Calculations on Ca3Co2O6 (calcium cobalt oxide) in C2/m, monoclinic with r2SCAN meta-GGA yield a mean atomic volume of 12.2 Å³/atom.
Calculations on ordered Nb6Sn0.5Ge0.5Sb in Fm-3, cubic with r2SCAN meta-GGA yield a mean atomic volume of 18.1 Å³/atom.
With r2SCAN meta-GGA, we obtain for SnWO4 in P21/c a mean atomic volume of 14.6 Å³/atom. When SnWO4 (Pnna) is measured, the volume is 13.65 Å³/atom (diffraction).
Calculations on CsCuCl2 in Cmcm with r2SCAN+rVV10 yield a mean atomic volume of 27.4 Å³/atom.
Calculations on Heusler Rh2MnSn with r2SCAN meta-GGA yield a mean atomic volume of 15.3 Å³/atom. Experiment gives Rh2MnSn (Fm-3m) a volume of 15.20 Å³/atom (diffraction).
With r2SCAN+rVV10, we obtain for RbSbS2 in C2/c, monoclinic a mean atomic volume of 31.6 Å³/atom. Measurements on RbSbS2 (P1) find a volume of 29.52 Å³/atom (diffraction).
Calculations on Li2RuSi in P42/mmc with r2SCAN meta-GGA yield a mean atomic volume of 12.1 Å³/atom.
With r2SCAN meta-GGA, we obtain for Zn2(HCO2)3(OH) in P1, triclinic a mean atomic volume of 9.8 Å³/atom.
Calculations on InTa2S4 in R-3m with r2SCAN+rVV10 yield a mean atomic volume of 20.2 Å³/atom.
Calculations on Rb5TlS4 (rubidium thallium sulfide) in P-42m, tetragonal with r2SCAN meta-GGA yield a mean atomic volume of 37.7 Å³/atom.
Calculations on MgPt5Se (magnesium platinum selenide) in P4/mmm, tetragonal with r2SCAN meta-GGA yield a mean atomic volume of 16.2 Å³/atom.
With r2SCAN+rVV10, we obtain for Ba2HOBr in Cmme a mean atomic volume of 25.7 Å³/atom.